DFT results

At the DFT-PBEsol level, infinite-layer LaNiO2 shows a cell volume per atom of 12.7 Å^3/atom. At the PBE0 level, Ce15B8N25 [R-3c] shows a cell volume per atom of 12.8 Å^3/atom. Experimentally, it has a volume of 13.38 Å³/atom (diffraction). According to r2SCAN0, TiMn2 Laves phase has a cell volume per atom of 17.8 Å^3/atom. Experiment gives it a volume of 13.38 Å³/atom (diffraction). At the RPBE level, Ba3Ho2P4S16 [Pbcn] shows a cell volume per atom of 27.7 Å^3/atom. In the lab, it shows a volume of 24.58 Å³/atom (293 K, diffraction). At the r2SCAN-L level, KSi2P3 [C2/c] shows a cell volume per atom of 22.4 Å^3/atom. When KSi2P3 (C2/c) is measured, the volume is 22.44 Å³/atom (296 K, diffraction). At the DFT-r2SCAN level, SmBiW2O9 [Pnma] shows a cell volume per atom of 14.2 Å^3/atom. In the lab, it shows a volume of 14.09 Å³/atom (293 K, diffraction). At the r2SCAN, at 300 K with vibrations level, scheelite-type barium tungstate [I41/a] shows a cell volume per atom of 17.1 Å^3/atom. At the OFR2 level, cryolite (sodium hexafluoroaluminate) shows a cell volume per atom of 11.5 Å^3/atom. Experimentally, it has a volume of 11.74 Å³/atom (diffraction). At the vdW-DF2 level, triiron phosphide [I-4] shows a cell volume per atom of 12.1 Å^3/atom. According to DFT-r2SCAN, rock-salt RbCl [Fm-3m] has a cell volume per atom of 36.2 Å^3/atom. Experimentally, RbCl (Fm-3m) has a volume of 35.60 Å³/atom (diffraction). According to PBE+D3, chalcopyrite copper gallium sulfide has a cell volume per atom of 18.5 Å^3/atom. Experimentally, CuGaS2 (I-42d) has a volume of 18.75 Å³/atom (diffraction). According to PBE+D3, alpha-MoSi2 [I4/mmm] has a cell volume per atom of 13.1 Å^3/atom. In the lab, it shows a volume of 13.42 Å³/atom (diffraction). At the AM05 level, Si-wadeite (potassium tetrasilicate) shows a cell volume per atom of 12.2 Å^3/atom. In experiments on K2Si4O9 (P63/m), the volume is 12.00 Å³/atom (diffraction). According to DFT-PBE, manganese distannide [I4/mcm] has a cell volume per atom of 20.1 Å^3/atom. Experimentally, it has a volume of 19.94 Å³/atom (157 K, diffraction). According to DFT-PBEsol, BaFe2Se3 [Pnma] has a cell volume per atom of 22.4 Å^3/atom. In the lab, it shows a volume of 25.21 Å³/atom (300 K, diffraction). According to DFT-r2SCAN, Er2CdS4 [Fd-3m] has a cell volume per atom of 24.8 Å^3/atom. When it is measured, the volume is 24.42 Å³/atom (diffraction).